Crystal, Space group, System, experiment, Functional, Remark, Result
Hg₂Li₂PSb, R3m, uniaxially strained by -0.5% along [11̄00], -, BLYP, -, density of states within about 0.2 eV of the Fermi energy 0.099 states/eV per atom
Pt₂Nb, Immm, under +3% shear between [100] and [001], -, PBEsol, -, density of states within about 0.2 eV of the Fermi energy 0.533 states/eV per atom; mean carrier speed at the Fermi energy 6.263 10⁵ m/s; elastic strain energy 3.622 meV atom⁻¹; shear component of the stress tensor 2.490 GPa
Mo₂TiSe₆, P3m1, (0001) plane strained biaxially by -1%, -, GFN1-xTB (tight binding), doubtful: it relaxed to a cell whose proportions differ from the given one's by over 8%, density of states within about 0.2 eV of the Fermi energy 0.478 states/eV per atom; elastic strain energy 1.572 meV atom⁻¹; average in-plane stress (tensile positive) -1.465 GPa
NbS2, R-3m, "-1.5% biaxial strain in the (0001) plane, other dimensions held", -, r2SCAN, -, density of states within about 0.2 eV of the Fermi energy 0.559 states/eV per atom; mean carrier speed at the Fermi energy 4.656 10⁵ m/s
Sr2AgZn, Amm2, -, -, PBEsol, -, density of states within about 0.2 eV of the Fermi energy 0.643 states/eV per atom; mean carrier speed at the Fermi energy 4.303 10⁵ m/s; Hill shear modulus 13.28 GPa; E_VRH 34.58 GPa; Hill-averaged Poisson ratio 0.302; polycrystalline P-wave velocity 3.129 km s⁻¹
Zr2AgZn, P4/mmm, -, -, AM05, -, density of states within about 0.2 eV of the Fermi energy 0.950 states/eV per atom; mean carrier speed at the Fermi energy 3.536 10⁵ m/s
Zn₃Pd₂Zr, P4mm, -, -, mBEEF, -, density of states within about 0.2 eV of the Fermi energy 0.576 states/eV per atom
WNb₂HfP₄, Pmm2, -, -, HISS, -, density of states within about 0.2 eV of the Fermi energy 0.158 states/eV per atom
Ti₃S₃Se₂Te, R3, uniaxially strained by +2.4% along [0001], -, r2SCAN+D3(BJ), -, density of states within about 0.2 eV of the Fermi energy 0.274 states/eV per atom; elastic strain energy 1.359 meV atom⁻¹; uniaxial stress σ (positive in tension) 0.789 GPa
TbSF, P4/nmm, -, -, HSE06, -, density of states within about 0.2 eV of the Fermi energy 1.066 states/eV per atom; spin polarisation of the electronic states near the Fermi level -100 %; largest on-site spin moment 5.964 Bohr magnetons
PtMo, Pmma, uniaxially strained by -1% along [001], -, r2SCAN, -, density of states within about 0.2 eV of the Fermi energy 0.677 states/eV per atom; mean carrier speed at the Fermi energy 3.922 10⁵ m/s; elastic strain energy 2.168 meV atom⁻¹; uniaxial stress σ (positive in tension) -4.327 GPa
Ni₃Ba, R3̄m, uniaxially strained by +2% along [0001], -, OFR2, -, density of states within about 0.2 eV of the Fermi energy 0.897 states/eV per atom; mean carrier speed at the Fermi energy 2.878 10⁵ m/s; elastic strain energy 2.484 meV atom⁻¹; uniaxial stress σ (positive in tension) 2.435 GPa
L12 MnPt3, Pm-3m, -1% biaxial strain in the (111) plane, "unstrained MnPt3 (Pm-3m): ordered moment 3.6 μB (for Mn, 77 K, neutron diffraction with magnetization)", PBEsol, -, density of states within about 0.2 eV of the Fermi energy 0.821 states/eV per atom; mean carrier speed at the Fermi energy 4.013 10⁵ m/s; spin polarisation of the electronic states near the Fermi level 31.83 %; largest on-site spin moment 3.739 Bohr magnetons; elastic strain energy 4.259 meV atom⁻¹; average in-plane stress (tensile positive) -4.870 GPa
Ru₂LaSi₂B, P4/mmm, keeping the LaRu₂Al₂B lattice, -, r2SCAN, -, density of states within about 0.2 eV of the Fermi energy 0.425 states/eV per atom; intraband plasma frequency ωp (isotropic average) 3.884 eV; ab-plane unscreened plasma frequency 3.478 eV; free-carrier plasma energy in the c direction 4.590 eV; mean ρ0 × λ over crystal directions 17.42 10⁻¹⁶ Ω m²; in-plane ρλ product 20.87 10⁻¹⁶ Ω m²
NiFeV₄, P4/mmm, -, -, LDA, -, density of states within about 0.2 eV of the Fermi energy 1.583 states/eV per atom; largest on-site spin moment 0.000 Bohr magnetons
MoNbSi₄, C2/m, under 3 GPa, -, r2SCAN, -, density of states within about 0.2 eV of the Fermi energy 0.262 states/eV per atom
Ti₂W₂Ta, I4/mmm, keeping the TaW₂Mo₂ lattice, -, PBEsol+SOC, -, density of states within about 0.2 eV of the Fermi energy 1.293 states/eV per atom
L12 Pt3Ag, Pm-3m, +0.8% uniaxial strain along [001], -, PBEsol, doubtful, density of states within about 0.2 eV of the Fermi energy 0.916 states/eV per atom
TiMoS2Te2, P3m1, -, -, rVV10, -, density of states within about 0.2 eV of the Fermi energy 0.410 states/eV per atom; Hill shear modulus 19.33 GPa; E_VRH 50.32 GPa; elastic tensor component C11 115.8 GPa; elastic tensor component C12 40.87 GPa; elastic tensor component C13 16.54 GPa
W₃Nb₂Ta, P4/mmm, -, -, vdW-DF2, -, density of states within about 0.2 eV of the Fermi energy 0.800 states/eV per atom
ordered Sn₀.₅Ge₀.₂Si₀.₃, Imm2, "(100) in-plane biaxial strain of -2.4%, no out-of-plane cell relaxation", -, LDA, -, density of states within about 0.2 eV of the Fermi energy 0.123 states/eV per atom; elastic strain energy 13.77 meV atom⁻¹; average in-plane stress (tensile positive) -3.543 GPa
RhTi₂Mg, P4mm, under 6 GPa, -, LDA, -, density of states within about 0.2 eV of the Fermi energy 0.436 states/eV per atom; mean carrier speed at the Fermi energy 3.752 10⁵ m/s
Re₃Se₄Te₂, P3̄m1, -, -, r2SCAN-L, -, density of states within about 0.2 eV of the Fermi energy 0.792 states/eV per atom
Al₄Cu₂RuIr, Cmm2, -, -, r2SCAN, -, density of states within about 0.2 eV of the Fermi energy 0.319 states/eV per atom